compound	space group	case	theory	result	measured
tetragonal PdNiCs2F8	P4/mmm	-	r2SCAN+U	atomic volume 17.1 A^3/atom	-
orthorhombic SnCa3H2	Cmcm	-	DFT (r2SCAN)	atomic volume 21.9 A^3/atom	volume = 21.93 Å³/atom (296 K, diffraction)
FeTaO4	I41md	start: r²SCAN	G0W0 from r2SCAN	G0W0 quasiparticle band gap (r2SCAN starting point) 2.78 eV; minimum direct quasiparticle gap within a single spin channel (G_0W_0, r²SCAN starting point) 3.00 eV; splitting between majority- and minority-spin conduction band minima in r²SCAN-based G0W0 0.00 eV; spin splitting ΔE_VBM (G₀W₀/r²SCAN) 0.00 eV	-
orthorhombic OsFeCl8	Cmcm	-	r2SCAN with spin-orbit coupling in second variation	orbital moment mL of the most magnetic atom calculated with r²SCAN 0.026 μB	-
cubic AlRuSc2	Fm-3m	-	DFT-PBE	ρ_calc 5.06 g/cm³; energy relative to competing phases 61 meV per atom; cohesive energy 5.12 eV per atom; density of states at the Fermi level 0.57 per eV per atom	-
tetragonal Bi2YO4Cl	P4/mmm	-	r2SCAN+rVV10	calculated Eg^dir 2.07 eV	-
monoclinic CuBr2	C2/m	-	r2SCAN+D4	magnetization M 0.00 μB/atom	-
RuVO5	Cmcm	-	r2SCAN+U	largest atomic magnetic moment 1.01 μB; Js 0.00 T; energetic preference for ferromagnetism over the lowest-lying alternative ordering -151 meV per magnetic atom	-
cubic HfSr2SiO6	Fm-3m	-	DFT (r2SCAN)	atomic volume 11.6 A^3/atom	-
trigonal Cu2ScBaP2	P-3m1	-	DFT (r2SCAN)	atomic volume 18.9 A^3/atom	-
tetragonal Al2CuNaTe4	I-4	-	HSEsol	enthalpy of formation -0.59 eV per atom	-
trigonal Lu2CI2	P-3m1	-	hybrid DFT (HSE06)	calculated E_gap 1.06 eV	-